Computed values

ordered Ta₀.₅Nb₀.₅B [Amm2] by PET-OMAD-S (machine-learned potential) → volume 11.2 Å³/atom
ordered Sn₀.₂Si₀.₈ [R3m], +2.4% biaxial strain in (0001), no Poisson relaxation by GFN1-xTB (tight binding) → energy relative to the unstrained cell 13.24 meV/atom, mean in-plane stress, positive in tension 3.442 GPa
Ge3Si3P8 [P-6] by PBEsol → energy of formation 0.17 eV/atom
rutile NbO2 [P42/mnm], at 4 GPa by WC → volume 11.5 Å³/atom; vs measured: NbO2 (I41/a) at ambient pressure: volume = 11.59 Å³/atom (diffraction)